First-principles data

* SnSrSSe in P4/mmm, tetragonal: DFT-PBEsol V/N 26.8 Å^3/atom
* NiP2 in P21/c: DFT-r2SCAN V/N 14.0 Å^3/atom; vs observed: NiP2 (C2/c): volume = 14.59 Å³/atom (diffraction)
* Ga₂In₂PAs₃ in P3m1, trigonal: PET-MAD-S 1.6 (machine-learned potential) V/N 25.0 Å^3/atom
* Cu₅Au₃ in Cmmm, orthorhombic: DFT-PBEsol V/N 13.6 Å^3/atom
* Ga₄N₃As in Pmm2, orthorhombic: GFN1-xTB (tight binding) V/N 15.2 Å^3/atom
* AlInPt₆ in P4/mmm, tetragonal: DFT-HSE06 V/N 15.3 Å^3/atom
* rock-salt InN in Fm-3m, -0.5% uniaxial strain along [111]: DFT-r2SCAN V/N 12.6 Å^3/atom; vs observed: unstrained InN (P63mc): volume = 15.39 Å³/atom (diffraction)
* Al₄Hf₃B₂ in R32, rhombohedral: optB88-vdW V/N 15.3 Å^3/atom